Calculated properties

CoAl in P4/mmm, same cell size and shape as TiAl by PBE -> DOS within ~0.2 eV of EF 1.620 states/eV per atom, Fermi velocity averaged over the Fermi surface 2.206 10⁵ m/s, spin polarization near the Fermi level -69.16 %, maximum local spin moment 0.865 μB, isotropically averaged Drude plasma energy 4.767 eV, intraband plasma energy for polarisation parallel to the basal plane 4.109 eV
TaVMoP₃ in P6̄ by PET-OMAD-S (machine-learned potential) (remark: without LO-TO splitting) -> highest optical phonon frequency at Γ 404 cm⁻¹
TiMo₃Al₂C₂ in P3m1 by BLYP (remark: doubtful: it includes the strain energy of another functional's geometry) -> E_form -0.36 eV per atom
NaInO₂ in R3̄m, -0.75% strain applied along the [0001] axis by GLLB-SC -> theoretical electronic band gap 4.49 eV [expt.: unstrained NaInO2 (R-3m): band gap = 3.85 eV (powder, diffuse reflectance)]
BaTiF₆ in R3̄m by PBEsol -> frequency of the lowest Γ-point optical mode (negative values denote imaginary frequencies) -25.42 cm⁻¹
rock salt LaSb, biaxial ε∥ = -3%, (001) plane by r2SCAN -> atomic volume 33.5 Å^3/atom [expt.: unstrained LaSb (Fm-3m): volume = 34.35 Å³/atom (diffraction)]
BeZnSe2 in P3m1 by PBEsol -> E_form -0.69 eV per atom
KZnAs in P6̄m2 by SCAN -> hole eff. mass (directional harmonic avg.) 0.170 m0
HfZr₂CN₂ in P3m1 by PET-MAD-S 1.6 (machine-learned potential) -> frequency of the lowest Γ-point optical mode (negative values denote imaginary frequencies) 114.5 cm⁻¹
CaZn₂Sb₂ in P3̄m1 by PBE -> atomic volume 26.5 Å^3/atom [expt.: volume = 25.50 Å³/atom (diffraction)]
RbO₃I in R3m by PBEsol -> stiffness matrix element C44 18.46 GPa, polycrystalline longitudinal sound velocity 3.269 km/s, transverse acoustic velocity vT in polycrystalline form 1.935 km/s, θD from the mean sound velocity 244.1 K
zinc-blende AlP in F-43m by LDA -> K0 90 GPa [expt.: bulk modulus = 95 GPa]
Hf₂Ge in I4/mcm by PET-OMAD-S (machine-learned potential) -> stiffness matrix element C44 82.48 GPa, ν_VRH 0.251, polycrystalline longitudinal sound velocity 4.160 km/s, transverse acoustic velocity vT in polycrystalline form 2.397 km/s, θD from the mean sound velocity 297.8 K
fluorite-type NbH₂ in Fm3̄m by r2SCAN (remark: without LO-TO splitting) -> highest optical phonon frequency at Γ 1292 cm⁻¹
ordered Ti₀.₅Zr₀.₅C in I4₁/amd by PET-MAD-S 1.6 (machine-learned potential) -> stiffness matrix element C44 147.8 GPa, ν_VRH 0.199, polycrystalline longitudinal sound velocity 8.667 km/s, transverse acoustic velocity vT in polycrystalline form 5.314 km/s, θD from the mean sound velocity 767.9 K
B2 LuAu by r2SCAN -> atomic volume 21.5 Å^3/atom [expt.: volume = 21.35 Å³/atom (diffraction)]
fcc Pd by WC -> atomic volume 14.7 Å^3/atom [expt.: volume = 14.75 Å³/atom (diffraction)]
SrP in P6̄2m by PET-OMAD-S (machine-learned potential) -> atomic volume 27.5 Å^3/atom [expt.: volume = 28.14 Å³/atom (diffraction)]
D022 VAl₃ by TPSS -> theoretical electronic band gap 0.00 eV
YScGaN₃ in P3m1, biaxial ε∥ = -0.75%, (0001) plane by PBEsol -> hole eff. mass (directional harmonic avg.) 0.600 m0, G_VRH 88.44 GPa, Young's modulus E in the Hill approximation 232.0 GPa, stiffness matrix element C11 365.5 GPa, stiffness matrix element C12 148.8 GPa
Ca2TeS in P4/mmm by SCAN -> average electron effective mass 0.35 m0
AgLi in I41/amd by PET-OMAD-S (machine-learned potential) -> stiffness matrix element C44 36.85 GPa, ν_VRH 0.312, polycrystalline longitudinal sound velocity 3.626 km/s, transverse acoustic velocity vT in polycrystalline form 1.894 km/s, θD from the mean sound velocity 253.0 K
rock-salt ZrN in Fm-3m, at 8 GPa by PBE -> atomic volume 11.9 Å^3/atom [expt.: ZrN (Fm-3m) at ambient pressure: volume = 11.99 Å³/atom (diffraction)]
ordered PbS₀.₅Se₀.₅ in P3m1 by MACE-MPA-0 (machine-learned potential) -> frequency of the lowest Γ-point optical mode (negative values denote imaginary frequencies) 25.83 cm⁻¹
CaBe2N2 in I4/mcm by PBEsol (remark: without LO-TO splitting) -> highest optical phonon frequency at Γ 1113 cm⁻¹
PbH₂ in P4₂/mnm by PBEsol -> DOS within ~0.2 eV of EF 0.139 states/eV per atom
ordered Ta₀.₅Nb₀.₅ in Pm3̄m by r2SCAN -> θD from the mean sound velocity 253.7 K [expt.: Ta0.5Nb0.5 (alloy, Im-3m): Debye temperature = 239 K (calorimetric, T³ term of normal-state heat capacity)]
LaB₆ in Pm3̄m, biaxial ε∥ = -0.8%, (001) plane by PBEsol -> electron-phonon resistivity at 300 K 6.4 μΩ-cm [expt.: unstrained LaB6 (simple cubic, CsCl-type, Pm-3m): resistivity = 15 μΩ cm (293 K)]
ordered Ta₁.₅Nb₀.₅C in P3m1 by PBEsol (remark: without LO-TO splitting) -> highest optical phonon frequency at Γ 661 cm⁻¹
alpha-GeTe in R3m, -1.2% biaxial strain in the (0001) plane by PBE -> energy relative to the unstrained structure 2.471 meV/atom, average in-plane stress (σxx + σyy)/2 (tensile > 0) -1.097 GPa
BaCd₂P₂ in P3̄m1 by r2SCAN -> atomic volume 25.8 Å^3/atom
TaTiCo₆ in P6̄m2 by PBEsol -> atomic volume 11.3 Å^3/atom